Simulation summary

1. layered hexagonal MgMoN2: r2SCAN shear modulus 202 GPa, Young's modulus 483 GPa
2. Y3GeSe2 [Immm]: r2SCAN shear modulus 51 GPa, Young's modulus 126 GPa
3. AlB2-type CrB2 [P6/mmm]: r2SCAN shear modulus 198 GPa, Young's modulus 460 GPa [observed: shear modulus 175 GPa (single crystal, 300 K, rectangular parallelepiped resonance), Young's modulus 540 GPa]
4. Ca2Pt2Cu [Immm]: r2SCAN shear modulus 38 GPa, Young's modulus 100 GPa